According to DFT-r2SCAN, FeNbO4 [Pnc2] (remark: not the ground state) has a volume of 10.9 Å³/atom. As measured, FeNbO4 (P2/c) has a volume of 10.82 Å³/atom (diffraction).
According to GAM, In4Ga3P3As4 [R3m] has a volume of 26.3 Å³/atom.
According to DFT (LDA), Rb2RuO2Cl4 [I4/mmm] has an energy of formation of -1.48 eV/atom.
At the SOGGA11 level, BaIrGe3 [Fmm2] shows a calculated band gap of 0.00 eV.
According to DFT-PBEsol, ordered Hf0.5Zr0.5Ta2 [F-43m] has a density of states within about 0.2 eV of the Fermi level of 2.040 states/eV per atom, a Drude plasma energy (mean over directions) of 4.130 eV and a resistivity times mean free path, ρλ (mean over directions) of 7.257 10⁻¹⁶ Ω m².
At the SevenNet-l3i5+D3(BJ) (machine-learned potential) level, In6NP4As [R3] shows a volume of 23.8 Å³/atom.
According to DFT-PBEsol, Zn2GaNO2 [Cmc21] (remark: without LO-TO splitting) has a top optical phonon of 702 cm-1.
According to DFT-r2SCAN, PbSbO2I [I4mm] has a volume of 21.6 Å³/atom.
According to DFT-r2SCAN, YZr3 [P63/mmc] has a volume of 25.4 Å³/atom.
At the rVV10 level, Zn2SiGeSe6 [R3] shows a shear modulus (Hill average) of 14.51 GPa, a Young's modulus (Hill average) of 38.89 GPa, a highest zone-centre vibration of the computed cell of 320.1 cm⁻¹, an energy of mixing from ZnGeSe3 and ZnSiSe3 in the R-3 structure of 0.777 meV/atom and a Poisson's ratio (Hill average) of 0.340.
At the DFT-HSE06 level, LaRhH6 [R-3m] shows a mean electron mass of 0.50 m_e.
According to DFT (LDA), MgHg2S3 [Cc] (+3.6% uniaxial strain along [010], other dimensions held) has a calculated smallest direct gap of 0.394 eV.
According to DFT (LDA), YMgB4 [P6/mmm] (1 + 1 superlattice) has a density of states within about 0.4 eV of the Fermi level of 0.293 states/eV per atom, a Drude plasma energy (mean over directions) of 4.233 eV, a Drude plasma energy (in the basal plane) of 4.398 eV, a Drude plasma energy (along c) of 3.881 eV, a resistivity times mean free path, ρλ (mean over directions) of 13.83 10⁻¹⁶ Ω m² and a resistivity times mean free path, ρλ (in the basal plane) of 13.80 10⁻¹⁶ Ω m².
At the DFT-PBEsol level, BaSc2La [P4/mmm] (remark: without LO-TO splitting) shows a top optical phonon of 165 cm-1.
At the OFR2 level, NbMo2C2 [R-3m] shows a volume of 11.9 Å³/atom.
At the GAM level, V2S3 [R-3c] shows a density of states within about 0.2 eV of the Fermi level of 0.916 states/eV per atom.
According to DFT-r2SCAN, ordered CsBa0.25Sr0.75Bi [I-42m] has a volume of 51.9 Å³/atom.
According to DFT-r2SCAN, ordered PtSi0.25Ge0.75 [Pmm2] (on the lattice of Sn4SiGe3) has a lowest optical phonon at the zone centre (negative if imaginary) of -37.02 cm⁻¹.
According to PET-OMat-S (machine-learned potential), Mo2Co [I4/mcm] (remark: without LO-TO splitting) has a top optical phonon of 341 cm-1.
At the DFT-HSE06 level, BaSiN2 [I-42d] shows a calculated smallest direct gap of 3.625 eV. In the lab, BaSiN2 (Cmce) shows a band gap of 4.1 eV (powder, diffuse reflectance).
According to DFT-r2SCAN, HfNb5Pd2 [Immm] (+2% biaxial strain in the (100) plane) has a density of states within about 0.2 eV of the Fermi level of 1.048 states/eV per atom, an energy relative to the unstrained cell of 4.899 meV/atom and a mean in-plane stress, positive in tension of 2.361 GPa.
At the PET-MAD-S 1.6 (machine-learned potential) level, AlSnO3 [P-31m] shows a shear modulus (Hill average) of 47.29 GPa, a Young's modulus (Hill average) of 124.5 GPa, an elastic constant C11 of 243.1 GPa, an elastic constant C12 of 73.85 GPa, an elastic constant C13 of 63.15 GPa and an elastic constant C33 of 154.9 GPa.
At the PET-MAD-S 1.6 (machine-learned potential) level, AgTl2AlF6 [Fm-3m] shows an energy of formation of -2.63 eV/atom.
At the DFT-PBEsol level, ordered CGe3.5Si1.5 [P3m1] shows a bulk modulus of 89 GPa.